Formula & Symmetry & Theory & V/N [Å³/atom] & measured \\
\hline
O5 V2 & Pnma, #62 & HSE06+D3 & 12 & O5 V2 (Pmmn): volume 12.65 Å³/atom (diffraction) \\
Hg1 O40 Si8 Sr23 & P4, #75 & r²SCAN & 14 & - \\